DFT results

When TaZrN [P4/nmm] is calculated with PBEsol, the computed band gap is 0.0 eV.
We ran rVV10 on ZrSnSe2Te2 [P2/m] and found that its lowest q = 0 optical phonon frequency ν_opt (minus sign if imaginary) is 22.90 cm-1.
We ran PET-OMat-S (machine-learned potential) on InAl4P5 [R3m] and found that its bulk modulus is 77 GPa.
We ran PET-OMat-S (machine-learned potential) on orthorhombic Co₂TaSi₂ [Fmmm, orthorhombic] and found that its cell volume per atom is 13 Å³ per atom.
When keutschite (AgCu₂AsS₄) is calculated with MACE-MPA-0 (machine-learned potential), the bulk modulus is 56 GPa.
When hexagonal Sc₃Os₃Ge₂Si [P6̄2m, hexagonal] is calculated with PBEsol, the density of states within about 0.2 eV of the Fermi energy is 0.232 states/eV per atom, the shear modulus (VRH average) is 114.2 GPa, the VRH-averaged elastic modulus E is 284.3 GPa, the second-order elastic constant C11 is 356.1 GPa, the second-order elastic constant C12 is 120.2 GPa and the second-order elastic constant C13 is 127.3 GPa.
We ran r2SCAN on tetragonal TiCu₄Al₃ [I4/mmm, tetragonal] and found that its cell volume per atom is 13 Å³ per atom.
We ran vdW-DF-C09 on orthorhombic La₂Au₃Ag [Pmm2, orthorhombic] (remark: doubtful: it includes the strain energy of another functional's geometry) and found that its ΔEf is -0.6 eV per atom.
When hexagonal GeC [P6̄m2, hexagonal] (-3% equibiaxial strain in (0001), other strain components zero) is calculated with CHGNet 0.3.0 (machine-learned potential), the lowest q = 0 optical phonon frequency ν_opt (minus sign if imaginary) is 42.28 cm-1.
When orthorhombic La₂Cu₃Si [Pmm2, orthorhombic] is calculated with HSE06, the computed band gap is 0.0 eV.
We ran HSE06 on Cd2SnS3 [Immm] (remark: doubtful) and found that its computed band gap is 0.3 eV.
When AuAl [P-6m2] is calculated with rev-vdW-DF2, the density of states within about 0.2 eV of the Fermi energy is 0.292 states/eV per atom and the average vF is 11.32 10⁵ m/s.
When zinc blende HgS (+3.6% shear deformation between [110] and [001]) is calculated with PBEsol, the E(ε) − E(0) is 2.484 meV/atom and the stress in shear is 0.875 GPa.
When monoclinic AcAlTe₂ [P2₁/m, monoclinic] is calculated with r2SCAN, the cell volume per atom is 32 Å³ per atom.
We ran r2SCAN on orthorhombic Cu₂ZnSiS₄ [Pmn2₁, orthorhombic] (ε_[001] = +0.75%, uniaxial) and found that its cell volume per atom is 18 Å³ per atom. Measurements on unstrained Cu2ZnSiS4 (Pmn21) find a volume of 18.26 Å³/atom (296 K, diffraction).
We ran PBEsol on BeScAlSe4 [I-4] and found that its shear modulus (VRH average) is 13.80 GPa, its VRH-averaged elastic modulus E is 37.15 GPa, its second-order elastic constant C11 is 55.49 GPa, its second-order elastic constant C12 is 30.00 GPa and its second-order elastic constant C13 is 35.77 GPa.
When Zn6S2Te3Se [P1] is calculated with HSE06, the computed band gap is 2.2 eV.
When rhombohedral C₂BiSbO₆ [R3m, rhombohedral] is calculated with HSE06+D3, the computed band gap is 2.6 eV.
We ran PBEsol on Cs2H2SSe [Pm] and found that its cell volume per atom is 31 Å³ per atom.
We ran HSE06 on TaPt2Cu [I4/mmm] and found that its density of states within about 0.2 eV of the Fermi energy is 0.187 states/eV per atom and its average vF is 3.206 10⁵ m/s.
We ran HISS+SOC on cubic NaLuRuH₆ [F4̄3m, cubic] (+4.5% shear deformation between [110] and [001]) and found that its computed direct band gap is 4.727 eV.
We ran HSE06 on NiAlGe [P4/nmm] and found that its computed band gap is 0.0 eV.
When rock salt MgTe (P = 1 GPa) is calculated with MN12-SX, the computed direct band gap is 3.491 eV. Measurements on MgTe (F-43m) at ambient pressure find a band gap of 3.6 eV.
We ran PBEsol on Ca2Rh3Pd [R-3m] (on the lattice of Ca2Rh3Ni) and found that its lowest q = 0 optical phonon frequency ν_opt (minus sign if imaginary) is 92.19 cm-1.
We ran r2SCAN on Sc2RuSn [P4/mmm] and found that its ρλ figure of merit for basal-plane transport is 24.39 10⁻¹⁶ Ω m² and its product of resistivity and electron mean free path along the c direction is 18.18 10⁻¹⁶ Ω m².
We ran PET-OMat-S (machine-learned potential) on trigonal GaAlNAs [P3m1, trigonal] and found that its cell volume per atom is 17 Å³ per atom.
We ran LDA on tetragonal Pt₂Si and found that its density of states within about 0.4 eV of the Fermi energy is 0.272 states/eV per atom.
We ran LDA on tetragonal ScRhPd₂ [P4/mmm, tetragonal] and found that its density of states within about 0.2 eV of the Fermi energy is 0.997 states/eV per atom and its average vF is 3.426 10⁵ m/s.
When monoclinic Ga₂Se₂S [Cm, monoclinic] (-4.5% equibiaxial strain in (100), other strain components zero) is calculated with PET-OMAD-S+D3(BJ) (machine-learned potential), the E(ε) − E(0) is 46.49 meV/atom and the mean in-plane normal stress in the tension-positive convention is -8.772 GPa.
When triclinic BaCaGe₄Se₁₀ [P1, triclinic] is calculated with r2SCAN, the hole effective mass (harmonic mean over directions) is 0.642 m_0.
When orthorhombic Y₂InSn [Amm2, orthorhombic] is calculated with PBEsol, the bulk modulus is 68 GPa.
We ran PET-OMat-S (machine-learned potential) on ZnHfN2 [R-3m] (remark: without LO-TO splitting) and found that its top zone-centre optical mode is 787 cm-1.